Computed values

1. SrLaAg2Ga2 (P-3m1), +1.2% uniaxial strain along [11-20]: PET-OMAD-S (machine-learned potential) min. optical phonon freq. at Γ (imag. as negative) 70.15 1/cm
2. orthorhombic Sn$_{2}$Ge$_{4}$SiC (#42), uniaxially strained by +0.8% along [001]: DFT (PBEsol) min. optical phonon freq. at Γ (imag. as negative) 69.73 1/cm
3. trigonal Zr$_{2}$TaC$_{3}$ (#164): DFT (PBEsol) min. optical phonon freq. at Γ (imag. as negative) 118.6 1/cm
4. cubic NbMoNiAl (#216): HSE06 hybrid DFT min. optical phonon freq. at Γ (imag. as negative) 193.5 1/cm
5. tetragonal Mg$_{5}$O$_{2}$Te$_{3}$ (#119): r2SCAN meta-GGA min. optical phonon freq. at Γ (imag. as negative) 20.37 1/cm, one-third of the trace of the high-frequency dielectric tensor 4.925, n$_{avg}$ (long-wavelength limit, mean over directions) 2.219
6. rhombohedral CoCu$_{3}$ (#166), in the unit cell of CoPt$_{3}$: DFT (PBEsol) min. optical phonon freq. at Γ (imag. as negative) 59.16 1/cm
7. monoclinic Rb$_{2}$AuLiSe$_{2}$ (#12): PET-OMAD-S (machine-learned potential) min. optical phonon freq. at Γ (imag. as negative) 26.02 1/cm
8. PbGe (P3m1): r2SCAN meta-GGA min. optical phonon freq. at Γ (imag. as negative) 14.44 1/cm
9. hexagonal ordered Rb$_{0.5}$Cs$_{0.5}$YS$_{2}$ (#187): BEEF-vdW min. optical phonon freq. at Γ (imag. as negative) 42.62 1/cm
10. orthorhombic Ag$_{2}$CdSiS$_{4}$ (#31): PBE0-1/3 min. optical phonon freq. at Γ (imag. as negative) 35.46 1/cm
11. tetragonal CuAgHgSnS$_{4}$ (#82), biaxially strained by +1.5% in the (001) plane: r2SCAN meta-GGA min. optical phonon freq. at Γ (imag. as negative) 32.85 1/cm
12. tetragonal TaVCu$_{6}$Zn$_{4}$ (#139), sheared by +1.2% between the [110] and [001] axes: DFT (PBEsol) min. optical phonon freq. at Γ (imag. as negative) 85.76 1/cm
13. AgO (I41/a): DFT (PBEsol) min. optical phonon freq. at Γ (imag. as negative) 44.61 1/cm, average lattice thermal conductivity at room temperature 3.095 W/m·K, phonon thermal conductivity perpendicular to the c-axis at room temperature 2.923 W/m·K, c-axis component of the lattice thermal conductivity tensor at room temperature 3.437 W/m·K, average lattice thermal conductivity of the isotopically pure crystal at room temperature 3.113 W/m·K
14. cubic CaF$_{2}$ (#225), uniaxially strained by -1% along [110]: DFT (PBEsol) min. optical phonon freq. at Γ (imag. as negative) 244.2 1/cm, one-third of the trace of the high-frequency dielectric tensor 2.326, n$_{avg}$ (long-wavelength limit, mean over directions) 1.525 [measured: unstrained CaF2 (Fm-3m): refractive index 1.434 (at 589 nm); unstrained CaF2 (fluorite, Fm-3m): electronic permittivity 2.06 (above 10^12 Hz)]
15. Pt5Au (P4/mmm), at 10 GPa: EAM (force field) min. optical phonon freq. at Γ (imag. as negative) 54.37 1/cm
16. monoclinic Cs$_{2}$SiS$_{3}$ (#12), uniaxially strained by -2.25% along [010]: DFT (PBEsol) min. optical phonon freq. at Γ (imag. as negative) 29.68 1/cm, one-third of the trace of the high-frequency dielectric tensor 3.660, n$_{avg}$ (long-wavelength limit, mean over directions) 1.913